Calculated properties

HSE predicts that Mg5In (space group Amm2, no. 38) has a volume of 22.9 Å³/atom. GGA-PBEsol predicts that SrSnO3 (space group Imma, no. 74) (remark: doubtful) has a hole mass (harmonic mean over directions) of 1.651 m_e. DFT-LDA predicts that BaZrN2 (space group I-42d, no. 122) has an electron effective mass of 0.41 m_e. DFT-LDA gives TiIr5 (space group F-43m, no. 216) (on the lattice of TiCo5) a density of states within about 0.2 eV of the Fermi level of 0.870 states/eV per atom. r²SCAN gives BaSnCuSe3 (space group P2_1/m, no. 11) (+1% biaxial strain in the (010) plane) a longest distance from Se to its first shell of neighbours of 2.904 Å and a strain normal to the (010) plane of -0.658 %. GGA-PBEsol predicts that CuPd5 (space group R32, no. 155) has a density of states within about 0.2 eV of the Fermi level of 1.873 states/eV per atom. r²SCAN gives CsScMgF6 (space group P312, no. 149) a formation energy of -3.87 eV/atom. HSE predicts that Cs3NbO4 (space group Imm2, no. 44) has a formation energy of -2.24 eV/atom. rVV10 predicts that C22H18B2 (space group P2_1/c, no. 14) (at 2 GPa) has a volume of 8.2 Å³/atom. Experiment gives C22H18B2 (P21/c) at ambient pressure a volume of 9.31 Å³/atom (108 K, diffraction). GGA-PBEsol gives LiAlS2 (space group I-42d) a formation energy of -1.28 eV/atom. GGA-PBEsol predicts that ScGaN2 (space group P3m1, no. 156) (at 1.5 GPa) has a lowest optical phonon at the zone centre (negative if imaginary) of 146.0 cm⁻¹, a mean electronic relative permittivity of 6.582, a long-wavelength refractive index (mean over directions) of 2.566 and a birefringence (extraordinary less ordinary index) of -0.036. PET-OMat-S (machine-learned potential) predicts that MoPd12 (space group Im-3, no. 204) has a bulk modulus of 154 GPa.